Computed values

Ca2MnVO6 in I4/mmm; PBE+U; largest atomic spin magnetic moment: 3.710 Bohr magnetons
SnCdSe2 in P4/mmm, -1.2% uniaxial strain along [001]; MS2; electronic density of states near the Fermi level (within about 0.2 eV): 0.184 states/eV per atom; E$_{strain}$: 1.423 meV per atom; uniaxial stress (+ tensile, − compressive): -1.552 GPa
LiPO$_2$ in P4mm; LDA; CBM effective mass: 0.56 m_e
ZnEuSi in Immm, (100)-plane biaxial strain: +0.8%; GGA-PBEsol; atomic volume: 20.8 Å³ per atom; vs measured: unstrained ZnEuSi (P63/mmc): volume 23.02 Å³/atom (diffraction)
vacancy-ordered double perovskite PtCs$_2$I$_6$; r²SCAN; length of lattice vector a: 11.57 Å; calculated density: 5.244 g/cm³; average nearest-neighbor distance ⟨d$_{NN}$⟩: 3.010 Å; vs measured: a = 11.37 Å (powder)
WV3Si2Ge2 in Pm; GGA-PBEsol; electronic density of states near the Fermi level (within about 0.2 eV): 0.659 states/eV per atom
ordered Hg$_{0.5}$Zn$_{0.5}$Se in P3m1, (10$\bar{1}$0)-plane biaxial strain: +0.8%; r²SCAN; atomic volume: 26.2 Å³ per atom
PdS$_2$, freestanding sheet; r²SCAN; CBM effective mass: 0.73 m_e
rock-salt ScN, uniaxial strain ε = +3% along [001]; AM05; atomic volume: 11.4 Å³ per atom; vs measured: unstrained ScN (Fm-3m): volume 11.39 Å³/atom (diffraction)
In$_3$AuAs$_2$Se$_2$ in P$\bar{4}$m2; GGA-PBEsol; calculated density: 6.361 g/cm³; average nearest-neighbor distance ⟨d$_{NN}$⟩: 2.608 Å; length of lattice vector a: 4.292 Å; length of lattice vector c: 12.03 Å; average Au-site bond length (4 nearest neighbors): 2.575 Å
wurtzite AlN, uniaxial strain ε = +1.2% along [11$\bar{2}$0]; GW (G0W0 from PBE); theoretical E$_{gap}$: 5.40 eV; vs measured: unstrained AlN (wurtzite, P63mc): band gap 6.2 eV (298 K)
CdHgTe2 in R3m; GGA-PBE; atomic volume: 36.6 Å³ per atom
Li7HfO6 in R3; SevenNet-0 (machine-learned potential); VRH shear modulus G: 41.70 GPa; E$_{Hill}$: 105.9 GPa; C$_{11}$: 125.2 GPa; C$_{12}$: 47.95 GPa; C$_{13}$: 53.63 GPa; C$_{33}$: 128.4 GPa
YCl$_3$, freestanding sheet; GGA-PBE; formation enthalpy: -2.42 eV per atom
NbTiSrBaO$_6$ in F$\bar{4}$3m; r²SCAN; electronic density of states near the Fermi level (within about 0.2 eV): 0.211 states/eV per atom
TaW4C5 in P-6m2, +3% biaxial strain in the (0001) plane; GGA-PBE; electronic density of states near the Fermi level (within about 0.2 eV): 0.272 states/eV per atom
VMoS$_3$Te in Pmn2$_1$; r²SCAN+rVV10 (remark: doubtful); electronic density of states near the Fermi level (within about 0.4 eV): 0.465 states/eV per atom
Ga$_3$TiN$_4$ in Pm$\bar{3}$m; WC; electronic density of states near the Fermi level (within about 0.2 eV): 0.274 states/eV per atom
PtHf$_2$S$_5$Se, freestanding sheet, uniaxially strained in-plane by +2%, normal to a shortest lattice vector, remaining dimensions unchanged; GGA-PBE; average nearest-neighbor distance ⟨d$_{NN}$⟩: 2.489 Å; thickness excluding van der Waals radii: 3.133 Å; shortest center-to-vertex distance in the Pt coordination polyhedron: 2.423 Å; largest Pt–ligand distance in the first coordination shell: 2.552 Å
PtNiGeSi in Pm, +1% biaxial strain in the (100) plane; GGA-PBEsol; largest Pt–ligand distance in the first coordination shell: 2.903 Å; strain along the (100) plane normal: -0.934 %
SnZr$_3$Ba$_4$O$_{12}$ in P4/mmm; GGA-PBEsol; atomic volume: 14.5 Å³ per atom
Nb$_5$C$_2$N$_3$ in R$\bar{3}$m, (10$\bar{1}$0)-plane biaxial strain: +1%; GGA-PBE; length of lattice vector c: 39.21 Å; calculated density: 7.883 g/cm³; average nearest-neighbor distance ⟨d$_{NN}$⟩: 2.207 Å; shortest center-to-vertex distance in the C coordination polyhedron: 2.183 Å; largest C–ligand distance in the first coordination shell: 2.199 Å; strain along the (10$\bar{1}$0) plane normal: -0.744 %
Nb$_4$CN$_3$ in P3m1, ordering with P3m1 symmetry, 12% of pairs unlike; GGA-PBE (remark: doubtful: it includes the strain energy of another functional's geometry); energy relative to the ordered P$\bar{6}$m2 structure: -24.91 meV per atom
awaruite (FeNi$_3$); WC; electronic density of states near the Fermi level (within about 0.2 eV): 0.704 states/eV per atom; average v$_F$: 3.124 10⁵ m/s; spin polarisation near the Fermi level: -56.76 %; largest atomic spin magnetic moment: 2.901 Bohr magnetons; vs measured: ordered moment 3.1 μB (single crystal, for Fe, 300 K, atomically ordered, neutron scattering)
ScGaO$_3$ in I4/mcm; r²SCAN; atomic volume: 11.8 Å³ per atom
WSTe in R3m, +1% biaxial strain parallel to (0001), zero out-of-plane strain; r²SCAN+rVV10; E$_{strain}$: 2.943 meV per atom; avg. in-plane stress (+ = tension): 2.209 GPa
ordered Mg$_{0.5}$Cd$_{0.5}$Al$_2$O$_4$ in F$\bar{4}$3m, (001)-plane biaxial strain: +3%; GGA-PBE; atomic volume: 10.6 Å³ per atom
AlBiO$_3$ in P6$_3$/mmc; r²SCAN; CBM effective mass: 0.29 m_e
wurtzite ZnO in P63mc, +1.2% uniaxial strain along [0001]; GGA-PBE; atomic volume: 12.5 Å³ per atom; vs measured: unstrained ZnO (P63mc): volume 11.90 Å³/atom (293 K, diffraction)
Ag$_3$Na$_3$K$_2$Se$_4$ in Cm, (001)-plane biaxial strain: -1%; PET-OMat-S+D3(BJ) (machine-learned potential); atomic volume: 26.3 Å³ per atom
GaInO$_3$ in Cm; LDA; atomic volume: 11.8 Å³ per atom; vs measured: GaInO3 (P63/mmc): volume 11.42 Å³/atom (diffraction)
NbVO$_4$ in P2$_1$, treated as non-magnetic; GGA-PBE; electronic density of states near the Fermi level (within about 0.4 eV): 0.754 states/eV per atom; relative energy vs. FM start: 364.8 meV per V atom